## Ta3Re7 (P3m1), at 4 GPa
DFT (LDA) results
mean density of states in a window of roughly ±0.2 eV centred on EF: 0.921 states/eV per atom

## h-ScN, -2% uniaxial strain along [0001]
DFT-PBEsol results
mean ε_trans: 0.449 %

## Ni5Zn2Al3 (P4/mmm)
PET-OMat-S (machine-learned potential) results
average volume per atom: 12.0 Å^3/atom

## norsethite BaMgC2O6 (R-3m), +2.25% biaxial strain in the (10-10) plane, other dimensions held
DFT-r2SCAN results
harmonic mean of the directional hole effective masses: 1.943 mₑ

## rock-salt AgBr (Fm-3m)
DFT (LDA) results
theoretical smallest direct gap: 2.615 eV
expt.: AgBr (phase not stated): smallest direct gap = 4.44 eV (4.2 K, exciton peak plus binding energy, optical absorption)

## BiInP2 (Cm)
DFT-PBEsol results
a: 15.23 Å
b lattice parameter: 4.043 Å
lattice parameter c: 9.714 Å
mass per unit volume: 6.436 g/cc
mean distance to the closest neighbouring atom: 2.603 Å
∠(a, c) of the conventional cell: 93.24 deg

## B2 NiAl (Pm-3m), +0.8% biaxial strain in the (110) plane
WC results
mean density of states in a window of roughly ±0.2 eV centred on EF: 0.416 states/eV per atom
Fermi velocity averaged over the Fermi surface: 7.318 10⁵ m/s

## ThCr2Si2-type Co2TlS2 (I4/mmm)
DFT-PBE results
mean density of states in a window of roughly ±0.2 eV centred on EF: 0.660 states/eV per atom
degree of spin polarisation around EF: 29.12 %
highest spin magnetic moment among all atomic sites: 0.790 Bohr magnetons
intraband plasma frequency ωp (isotropic average): 3.502 eV
Drude ħω_p (ab-plane component): 4.095 eV
ωp ∥ c: 1.803 eV
expt.: ordered moment = 0.82 μB (for Co, saturated moment per Co)

## B2 ScRu
DFT-PBEsol results
mean density of states in a window of roughly ±0.2 eV centred on EF: 0.902 states/eV per atom
Fermi velocity averaged over the Fermi surface: 5.301 10⁵ m/s
melting temperature Tm: 1831 K
expt.: melting point = 2210 °C, or 2483 K (CsCl type)

## BaZrTi2O7 (Imma)
rigid-ion Morse (force field) results
remark: without LO-TO splitting
top zone-centre optical mode: 1095 1/cm

## AgNbO2S (Ima2)
DFT-r2SCAN results
theoretical smallest direct gap: 1.307 eV

## CrMn4Co10Ge5 (R-3m)
DFT-PBE results
ΔHf: -0.22 eV/atom

## Al4N3Sb (P3m1)
DFT-r2SCAN results
theoretical energy band gap: 0.00 eV

## Cd2SeTe (P3m1), -0.5% biaxial strain in the (11-20) plane
HSE06@PBE results
theoretical energy band gap: 0.99 eV

## Bi2TeSe (P3m1)
PBE+D3(BJ) results
softest optical mode frequency at q = 0 (negative if unstable): 19.77 1/cm

## InGa2AlO6 (R3)
DFT-PBE results
B0: 184 GPa